First-principles data

- Al4P3As [Cm], +1.2% biaxial strain in the (001) plane: DFT (PBE) cell volume per atom 21.8 Å³/atom
- Ca2PbO4 [Pbam]: DFT (r2SCAN) cell volume per atom 13.9 Å³/atom [experiment: volume = 13.73 Å³/atom (diffraction)]
- BiRuO₃ [R3c]: MACE-MPA-0 (machine-learned potential) cell volume per atom 12.8 Å³/atom
- Y3Ag4 [R-3]: DFT (PBEsol) cell volume per atom 22.2 Å³/atom
- Mn₂Co₂N [Cmmm]: DFT (PBEsol) cell volume per atom 10.0 Å³/atom
- Ba₃SrNb₂O₉ [P6₃/mmc], -1.5% uniaxial strain along [1-100]: PET-OMat-S (machine-learned potential) cell volume per atom 17.2 Å³/atom [experiment: unstrained Ba3SrNb2O9 (P63/mmc): volume = 16.33 Å³/atom (diffraction)]
- B1-MoN [Fm3̄m]: PET-MAD-S 1.6 (machine-learned potential) cell volume per atom 10.1 Å³/atom [experiment: MoN (P63mc): volume = 10.01 Å³/atom (diffraction)]
- NbNiSi₄ [F222], at 8 GPa: DFT (PBE) cell volume per atom 13.2 Å³/atom
- TaV₂N₃ [Cm]: DFT (PBEsol) cell volume per atom 9.2 Å³/atom
- ordered SrZr₀.₅Ti₀.₅O₃ [Pmm2], at 2 GPa: DFT (PBEsol) cell volume per atom 13.0 Å³/atom
- PtNiAs [P4/nmm]: PET-OMat-S (machine-learned potential) cell volume per atom 14.5 Å³/atom
- Cs₂FeCdC₆N₆ [Fm3̄m], +1.2% biaxial strain in the (001) plane: DFT (PBE) cell volume per atom 20.1 Å³/atom